Computed values

C12H24N2S2 (space group P-1), at 4.5 GPa by evGW0@r2SCAN -> computed lowest direct bandgap 4.375 eV
ZnPb4S2Se3 (space group I-4m2) by MVS -> computed lowest direct bandgap 0.901 eV
ScGe2BiTe5 (space group P3m1), -3% biaxial strain in the (0001) plane by GW (G0W0@PBEsol) -> computed lowest direct bandgap 0.904 eV
Mo2SSe2Te (space group P3m1) by GLLB-SC -> computed lowest direct bandgap 0.862 eV
C6H14P4O4Te2 (space group P-1), -2.4% biaxial strain in the (001) plane by DD-r2SCANH -> computed lowest direct bandgap 1.592 eV
Ru2As2TeSe (space group P-1), at 6 GPa by DFT-HSE06 -> computed lowest direct bandgap 1.714 eV
β-BBO (BBO), +2% uniaxial strain along [0001] by M11 -> computed lowest direct bandgap 11.66 eV
Al5Sb3Te3 (space group Pmm2) by DD-RSH-CAM -> computed lowest direct bandgap 1.573 eV
Ca2Hf2ZrO8 (space group C2/m) by GW (G0W0@r2SCAN) -> computed lowest direct bandgap 6.285 eV
B2PAs (space group R3m) by DFT-HSE06 -> computed lowest direct bandgap 3.776 eV, directionally averaged hole effective mass (harmonic mean) 0.249 m_0
Ge2SiN4 (space group I-42d) by TPSS -> computed lowest direct bandgap 2.945 eV
CdAl2SnO6 (space group P-3m1), -1% biaxial strain in the (0001) plane by DFT-HSE06 -> computed lowest direct bandgap 0.515 eV
RbAgHgTe2 (space group I-4m2) by SCAN0 -> computed lowest direct bandgap 1.533 eV
C14H24Pb2 (space group C2/m) by HSE06+D3 -> computed lowest direct bandgap 5.521 eV
Cs2KHTe2O8 (space group C2/m) by evGW0@r2SCAN -> computed lowest direct bandgap 6.615 eV
MgAg2SnS4 (space group P-42m) by OFR2 -> computed lowest direct bandgap 0.618 eV
monoclinic indium germanate by DFT-HSE06 -> computed lowest direct bandgap 3.827 eV; vs experiment: band gap = 4.43 eV
SnBi4S7 (space group P-3m1) by M06-HF -> computed lowest direct bandgap 5.003 eV
SnPb2TeO4Br2 (space group Amm2), +2.4% biaxial strain in the (100) plane by DFT-HSE06 -> computed lowest direct bandgap 2.475 eV, directionally averaged hole effective mass (harmonic mean) 1.263 m_0, energy relative to the unstrained structure 5.901 meV per atom, average in-plane stress (tensile positive) 1.820 GPa
ordered Zn0.75Mg0.25S (space group Cmmm) by DFT-HSE06 -> computed lowest direct bandgap 0.822 eV, median photon energy of the optical transitions 6.493 eV; vs experiment: Zn0.75Mg0.25S (alloy, P63mc): band gap = 3.95 eV (film, 300 K, optical transmission)
PbSnTe2 (space group P4/mmm), -0.75% biaxial strain in the (001) plane by DFT-PBEsol (remark: doubtful: the gap is so narrow that the bands may be crossed or inverted) -> computed lowest direct bandgap 0.056 eV
Pt4S6SeTe (space group P3m1) by DFT-HSE06 (remark: doubtful) -> computed lowest direct bandgap 1.144 eV
LiCuSe (space group P63/mmc) by DFT-PBEsol -> computed lowest direct bandgap 0.457 eV
C6H5N3OS (space group P21), at 2 GPa by PBEsol+D3(BJ) -> computed lowest direct bandgap 2.357 eV